compound	space group	system	theory	result	expt.
Cu2ZnSnS4	Pmn21	-	GGA-PBEsol	volume 19.5 Å³ per atom	Cu2ZnSnS4 (I-4): volume = 20.02 Å³/atom (293 K, diffraction)
C20H10N2	P-1	at 3 GPa	rVV10	lowest Γ-point phonon frequency excluding acoustic modes (imaginary reported as negative) 57.27 cm^-1	-
AlB3N3As	Pm	-	r2SCAN+rVV10	density of states N(E) averaged over approximately E_F ± 0.2 eV 0.127 states/eV per atom	-
ScMn6Sn4Ge2	P6/mmm	-	GGA-PBE	volume 16.2 Å³ per atom	-
Al2InSc3N6	Amm2	uniaxially strained by +2.4% along [010], zero transverse strain	HSE	average nearest-neighbor distance ⟨d_NN⟩ 2.083 Å; minimum first-shell distance around N 2.000 Å; longest center-to-vertex distance in the N coordination polyhedron 2.354 Å	-
B2 lead sulfide	-	-	PET-OMAD-S (machine-learned potential)	volume 23.0 Å³ per atom	PbS (Fm-3m): volume = 26.06 Å³/atom (250 K, diffraction)
SnCdCu2S2Se2	Pc	-	PET-MAD-S 1.6 (machine-learned potential)	bulk modulus B_0 63 GPa	-
NbAu3Te4	Ima2	-	revTPSS	density of states N(E) averaged over approximately E_F ± 0.4 eV 0.481 states/eV per atom	-